Simulation summary

In the lab, Te (P3121) shows a volume of 33.99 Å³/atom (diffraction). LDA gives tellurium (Te) (Cmmm) a cell volume per atom of 30 A^3/atom.
GGA-PBEsol predicts that K4SeSO6 (P3m1) has a cell volume per atom of 18 A^3/atom.
PET-MAD-S 1.6 (machine-learned potential) gives Ti6PtAu (Pm-3) a cell volume per atom of 16 A^3/atom.
GGA-PBEsol gives Cs5K3S2Se2 (Cm) a cell volume per atom of 42 A^3/atom.
SCAN predicts that Na3Ag3Sb2 (R-3m) has a cell volume per atom of 25 A^3/atom.
r²SCAN predicts that SrLi2SiTe4 (I-42m) has a cell volume per atom of 30 A^3/atom.
HSE03+SOC gives La2NCl (R-3m) a cell volume per atom of 22 A^3/atom.
r²SCAN predicts that SrZn2GaGe (I4mm) has a cell volume per atom of 20 A^3/atom.
HSE06+D3(BJ) gives arsenic sulfoiodide (AsSI) (C2/m) a cell volume per atom of 26 A^3/atom.
GGA-PBEsol gives TaAg (P4/mmm) a cell volume per atom of 17 A^3/atom.
GGA-PBEsol gives Co3Ni (Pm-3m) (at 6 GPa) a cell volume per atom of 10 A^3/atom.
GGA-PBEsol gives In2CuGa3O6 (C2/m) a cell volume per atom of 12 A^3/atom.
HSE predicts that Ti4InC2Se (P-6m2) has a cell volume per atom of 14 A^3/atom.
vdW-DF-cx predicts that CaMg3H4As4 (P2) has a cell volume per atom of 19 A^3/atom.
r2SCAN+D3(BJ)-ATM+SOC gives copper aluminum ditelluride (CuAlTe2) (Pm) (under 0.5 GPa pressure) a cell volume per atom of 26 A^3/atom.
GGA-PBEsol predicts that NbAl2 (P6/mmm) has a cell volume per atom of 16 A^3/atom.